Simulation summary

Formula	Symmetry	Theory	Mean atomic volume [Å3/atom]	experiment
orthorhombic Ac3AlS6	Cmc21	r2SCAN+rVV10	28.2	-
orthorhombic In3Te	Imma	r2SCAN+rVV10	28.4	-
tetragonal Zn4OF6	P42/nmc	r2SCAN	10.8	-
cubic CuCd15Se16	Im-3m	B3LYP	23.9	-
Nd6OsTe2	P-62m	r2SCAN	29.4	-
tetragonal Pt2CuSn	P4/mmm	r2SCAN	15.6	-
tetragonal DyZrSb	I4/mmm	r2SCAN	25.2	-
trigonal Cr2Mn3Ga	P-3m1	r2SCAN	14.3	-
orthorhombic CuZn3InS5	C2221	HSE06	20.6	-
triclinic Fe3Al2Si3	P-1	PBEsol	11.9	volume 12.54 Å³/atom (293 K, diffraction)
tetragonal Sr5In3	I4/mcm	r2SCAN	39.7	volume 39.25 Å³/atom (diffraction)
ScHf7O16	Fm-3m	r2SCAN0	10.7	-
orthorhombic CsBa2As5	Cmc21	r2SCAN+rVV10	31.4	-
orthorhombic Ca2Pt8P	Amm2	r2SCAN	18.0	-
tetragonal ScZr3Sb2	I4mm	r2SCAN	22.8	-
PtAg2Se	Cmcm	r2SCAN	18.8	-
hexagonal Nd2Ni12P7	P-6	r2SCAN	12.6	-
TlInS2-III	P63/mmc	r2SCAN+rVV10	23.7	volume 23.43 Å³/atom (diffraction)
triclinic GdWO4Br	P-1	r2SCAN	18.3	-
tetragonal TiFeNi14	P4/mmm	r2SCAN	10.8	-
monoclinic BaP2	P21/c	r2SCAN	27.2	-
monoclinic Y2RhSi2	C2/m	r2SCAN+rVV10	19.5	-
Ni7Ru	Fm-3m	OFR2	10.8	-
orthorhombic Hf2Mo3Si4	Pnma	r2SCAN	15.4	-